Simulation summary

Compound	Symmetry	Case	experimental value	Method	Remark	Result
MgSc4Si2	Pbcm, No. 57	-	-	DFT (r2SCAN)	the magnetic order is undecided	largest atom-resolved magnetic moment 0.22 μB; Js 0.00 T; magnitude of the spin polarization at the Fermi level 0.00 %; energy by which FM order is favored over the best competing order -1 meV per magnetic atom
NiO2	R-3m	-	-	r²SCAN+U	-	mass density 4.89 g cm⁻³
Co2Fe4O9	P-3c1, No. 165	-	-	hybrid DFT (HSE06)	-	calculated bandgap energy 2.82 eV
Co3Cu4Pd	P4/mmm, No. 123	-	-	DFT (r2SCAN)	the magnetic order is undecided	largest atom-resolved magnetic moment 1.98 μB; Js 0.69 T; magnitude of the spin polarization at the Fermi level 40 %; energy by which FM order is favored over the best competing order 1 meV per magnetic atom
H8Mn8SnTi11	C2/m, No. 12	double counting: fixed, bands: r2scan, kelvin: 600	-	r²SCAN+DMFT at 600 K with a fixed double counting, paramagnetic	-	paramagnetic DMFT band gap 0.0 eV; largest persistent on-site moment along one axis in the paramagnetic DMFT solution 0.93 μB; largest unscreened (instantaneous) local moment along one axis within DMFT 2.16 μB
GeO2Zn	Pc, No. 7	-	-	DFT (r2SCAN)	-	magnetization M 0.00 μB/atom
NbO4Ru	I4_1md, No. 109	bands: r2scan, kelvin: 600	-	r²SCAN+DMFT on the frontier bands at 600 K	-	instantaneous local moment √⟨m_z²⟩ from DMFT for the frontier bands 1 μB
CaRu2Si	Pnma, No. 62	-	-	DFT (r2SCAN)	-	magnetization M 0.00 μB/atom
Mn2Rh2S5	Pca2_1, No. 29	-	-	r²SCAN+U	-	magnetization M 0.00 μB/atom
MgN3YZr	C2/m, No. 12	-	-	DFT (r2SCAN)	-	E_f -1.67 eV atom⁻¹
KMoNbO6	P4_1, No. 76	-	-	hybrid DFT (HSE06)	-	calculated Eg (direct) 4.14 eV
MgSiO3	P63/mmc	-	MgSiO3 (Pbca): volume = 10.42 Å³/atom (diffraction)	DFT (r2SCAN)	-	V/N 9.3 A^3/atom
RuSi3	P1, No. 1	-	-	DFT (r2SCAN)	-	magnetization M 0.00 μB/atom
In2SnTi	Pbam, No. 55	-	-	DFT (r2SCAN)	-	largest atom-resolved magnetic moment 0.77 μB; energy by which FM order is favored over the best competing order -10 meV per magnetic atom
Fe8NbZr3 (201)	P-4m2, No. 115	-	-	r²SCAN+rVV10	-	specific surface energy 2.82 J m-2
Co3MoNi3	P2_1/m, No. 11	-	-	DFT (r2SCAN)	-	E_f 0.00 eV atom⁻¹
CCu2Te3	P3_121, No. 152	-	-	r²SCAN+rVV10	-	magnetization M 0.00 μB/atom
zinc blende TeZn	-	-	shear modulus = 23.5 GPa, Young's modulus = 61.3 GPa (bulk sample, nanoindentation)	r²SCAN+rVV10	-	G-modulus 25 GPa; E 65 GPa
CNi	P-3m1, No. 164	-	-	r²SCAN+rVV10	-	V/N 9.4 A^3/atom
Ga2O3SSr	R-3, No. 148	-	-	r²SCANh	-	V/N 16.2 A^3/atom
Ca2La6N9Ni3Y (010)	C2/m, No. 12	-	-	DFT (r2SCAN)	-	specific surface energy 0.72 J m-2
In2O5Ta	Immm, No. 71	-	-	DFT (r2SCAN)	-	magnetization M 0.00 μB/atom
chalcopyrite BeGeN2	-	-	-	DFT (r2SCAN)	-	incompressibility 209 GPa
Li3BiO4	P42/mnm	-	-	DFT (r2SCAN)	-	magnetization M 0.00 μB/atom
AgBiO4Ru	P1, No. 1	-	-	r²SCAN+rVV10	-	mass density 8.63 g cm⁻³; energy relative to competing phases 44 meV atom⁻¹; cohesive energy of the solid 4.44 eV atom⁻¹; D(EF) 0.10 per eV per atom
BaO6PdSc2	P2_1/c, No. 14	-	-	DFT (r2SCAN)	-	mass density 5.21 g cm⁻³; energy relative to competing phases 79 meV atom⁻¹; cohesive energy of the solid 5.81 eV atom⁻¹
B2Co3Sc	P6/mmm, No. 191	-	-	DFT (r2SCAN)	-	mass density 6.67 g cm⁻³; energy relative to competing phases 7 meV atom⁻¹; cohesive energy of the solid 5.56 eV atom⁻¹; D(EF) 0.33 per eV per atom
Ac2Cu2O5	Pbam, No. 55	-	-	r²SCAN+U	-	E_f -2.44 eV atom⁻¹
CoN4VW	P3m1, No. 156	-	-	DFT (r2SCAN)	-	E_f -0.49 eV atom⁻¹
CuI5P	P-1, No. 2	-	-	r²SCAN+rVV10	-	V/N 36.4 A^3/atom
Al6Fe3MoSi2	P4/nmm, No. 129	-	-	DFT-PBEsol	-	E_f -0.39 eV atom⁻¹
AsBa3Sb	Pnma, No. 62	-	-	r²SCAN+rVV10	-	E_f -1.29 eV atom⁻¹